Formula & Symmetry & System & Theory & Remark & Result & measured \\
\hline
CuAu₃ & P4/mmm, #123 & - & MACE-MPA-0 (machine-learned potential) & - & volume 16.6 Å³/atom & CuAu3 (Pm-3m): volume = 15.58 Å³/atom (diffraction) \\
AlZnCu₄Zr₂ & P3̄m1, #164 & lattice fixed to that of Zr₂Ni₄ZnAl & DFT (LDA) & - & density of states within about 0.2 eV of the Fermi level 0.496 states/eV per atom & - \\
MnRuTe₄ & P2/m, #10 & - & vdW-DF-cx & - & density of states within about 0.2 eV of the Fermi level 0.661 states/eV per atom; spin polarisation near the Fermi level -9.98 %; largest spin moment on one atom 3.349 μB & - \\
Pb₄GaZn₃Mn₄ & Amm2, #38 & - & DFT-r2SCAN & not the ground state & net magnetic moment 1.20 μB/atom & - \\
CuKO₂ & Cmcm, #63 & - & DFT-PBEsol & - & volume 17.3 Å³/atom & volume = 17.33 Å³/atom (diffraction) \\
Ga₂MgSe₄ & P4̄2m, #111 & - & PBEsol+D3(BJ)-ATM & - & static dielectric constant 10.1 & - \\
InN & F4̄3m, #216 & - & rSCAN & - & volume 15.6 Å³/atom & InN (P63mc): volume = 15.39 Å³/atom (diffraction) \\
NaCu2VSe4 & P-42m & - & HISS+SOC & - & calculated smallest direct gap 2.233 eV; shear modulus (Hill average) 5.88 GPa; Young's modulus (Hill average) 16.01 GPa; elastic constant C11 51.31 GPa; elastic constant C12 9.47 GPa; elastic constant C13 5.92 GPa & - \\